Computed values

| formula | symmetry | case | theory | remark | result | measured |
|---|---|---|---|---|---|---|
| ScPS | P4/nmm, #129 | - | LAK | doubtful: it includes the strain energy of another functional's geometry | formation energy from the elements -1.5 eV atom⁻¹ | - |
| Al₃GaN₃P | Amm2, #38 | - | r²SCAN | - | formation energy from the elements -1.0 eV atom⁻¹ | - |
| ordered In₀.₄Ga₀.₄Al₀.₂P | I4̄m2, #119 | - | HSE06 | - | calculated smallest direct gap 2.210 eV; harmonic average of the effective mass of holes over crystal directions 0.249 m0 | - |
| Al₃PAsSb | Cm, #8 | - | r²SCAN | without LO-TO splitting | highest-frequency Γ mode without LO–TO splitting 421 cm^-1 | - |
| Zr₂HfK₃Te₆ | Cm, #8 | - | r2SCAN+SOC | doubtful: it includes the strain energy of another functional's geometry | energy of mixing ΔE_mix (reference states: KZrTe₂ and KHfTe₂, both in space group R3m) -2.325 meV atom⁻¹ | - |
| Mg2ZrN2 | P-3m1 | - | r²SCAN | - | mean atomic volume 14 Å³/atom | - |
| Ag₂BaSiSe₄ | I4̄2m, #121 | - | HSE06 | - | calculated E_gap 1.3 eV | band gap 1.83 eV (tetragonal) |
| OsKCsO₄ | I4̄, #82 | - | DD-RSH-CAM | - | calculated smallest direct gap 5.720 eV | - |
| gold(I) nitride | Pm3̄m, #221 | - | GGA-PBEsol | - | arithmetic mean of the Voigt and Reuss shear moduli 23.56 GPa; Hill Young's modulus EH 66.36 GPa; second-order elastic constant C11 209.0 GPa; second-order elastic constant C12 76.00 GPa; second-order elastic constant C44 9.68 GPa | - |
| MgCs₂H₄ | I4/mmm, #139 | ε_[100] = +0.8%, uniaxial | AM05 | - | calculated smallest direct gap 3.133 eV | - |
| AgSr₂LiO₄ | P4/mmm, #123 | - | optB86b-vdW | - | calculated E_gap 0.7 eV | - |
| AuIn2 | Fm-3m | +1% biaxial strain in the (110) plane | HSE06 | - | mean atomic volume 24 Å³/atom | unstrained AuIn2 (Fm-3m): volume 22.91 Å³/atom (diffraction) |